- orthorhombic Au1 Pd1 Sn1 (space group Imm2): MACE-MPA-0 (machine-learned potential) elastic Debye temperature θ_D 155.0 K
- KNaCdSnS4 (space group I-4): MS0 calculated VBM–CBM gap 2.58 eV
- trigonal Ge1 O6 Ti2 (space group P-31m): DFT-HSE06 volume 9.7 Å³ per atom
- In4AlAs2NSb2 (space group Cm): DFT-HSE06 (remark: doubtful: it includes the strain energy of another functional's geometry) energy of mixing ΔE_mix (reference states: In4AlAs3Sb2 and In4AlN3Sb2, both in space group Cm) 88.53 meV per atom
- TiWAu (space group P-3m1): RPA@r2SCAN formation energy -0.03 eV per atom
- cubic Ba2 O6 S1 Sr1 (space group Fm-3m): SCAN+rVV10 volume 13.6 Å³ per atom
- trigonal Al1 In1 O6 W1 (space group P312), +1% biaxial strain in the (10-10) plane: BEEF-vdW volume 11.0 Å³ per atom
- tetragonal Mo1 N1 Ta1 (space group P4/nmm): DFT-HSE06 (remark: without LO-TO splitting) maximum zone-center phonon frequency (no LO-TO splitting) 618 cm-1
- orthorhombic Al1 B2 In1 P4 (space group Pmm2), at 2.5 GPa: r2SCAN+D3(BJ) calculated VBM–CBM gap 0.59 eV
- rhombohedral Ba2 F1 N1 (space group R-3m): DFT-r2SCAN (remark: doubtful) mean high-frequency relative permittivity 4.817, long-wavelength index of refraction (isotropic average) 2.195
- monoclinic Al3 Ga2 Sb5 (space group C2): DFT-PBEsol volume 29.0 Å³ per atom
- rhombohedral Sb3 Se2 (space group R-3m), -2.4% biaxial strain in the (0001) plane: SevenNet-l3i5 (machine-learned potential) strain energy E_s 6.460 meV per atom, average in-plane stress (tensile positive) -1.515 GPa
- rock-salt PbSe (space group Fm-3m): DFT (LDA) volume 27.5 Å³ per atom; vs expt.: volume 28.67 Å³/atom (298 K, diffraction)
- fluorite-type platinum dialuminide, -1.2% uniaxial strain along [111]: DFT-r2SCAN electronic DOS in a window of about ±0.2 eV centered on the Fermi energy 0.377 states/eV per atom, avg. Fermi velocity v_F 10.35 10⁵ m/s, strain energy E_s 1.057 meV per atom, uniaxial tensile stress (negative in compression) -1.570 GPa
- orthorhombic Au2 Cs1 F8 K1 (space group Imm2): DFT-PBEsol (remark: without LO-TO splitting) maximum zone-center phonon frequency (no LO-TO splitting) 589 cm-1
- tetragonal CaAl2S4 (calcium thioaluminate) (space group P-42m): DFT-r2SCAN calculated E_g^dir 3.366 eV; vs expt.: CaAl2S4 (Fddd): band gap 4.83 eV (single crystal, 13 K, optical absorption)